When hexagonal trilithium phosphide is calculated with GW (G0W0 from PBE), the theoretical bandgap energy is 1.46 eV. When beta-trilithium nitride (+3% [1-100] uniaxial strain) is calculated with HSE06@PBE, the theoretical bandgap energy is 2.24 eV. In the lab, unstrained Li3N (P6/mmm) shows a band gap of 2.2 eV (300 K). When alpha-Sn (Fd-3m) (+3% biaxial strain in the (001) plane) is calculated with PET-OMAD-S (machine-learned potential), the E(ε) − E(0) is 9.491 meV/atom and the mean in-plane stress σ_∥ (positive = tensile) is 1.275 GPa. When pyrite-type copper disulphide is calculated with PBEsol, the formation enthalpy is -0.20 eV/atom. When AlMoNiRu (No. 99) (keeping the TaRuNiAl lattice) is calculated with AM05, the D(E) averaged from about 0.2 eV below to about 0.2 eV above E_F is 1.231 states/eV per atom and the average Fermi velocity is 2.413 10⁵ m/s. When CaCN2 (calcium carbodiimide) (No. 166) is calculated with PET-OMAD-S (machine-learned potential), the average volume per atom is 14.3 A^3/atom. When it is measured, the volume is 14.54 Å³/atom (diffraction). We ran PBEsol on LaBi (lanthanum monobismuthide) (No. 225) and found that its bulk modulus K is 53 GPa. In experiments on it, the bulk modulus is 52 GPa (rock salt (B1), powder, high-pressure synchrotron XRD). We ran r²SCANh on BaHgO2 (R-3m) and found that its theoretical bandgap energy is 3.71 eV.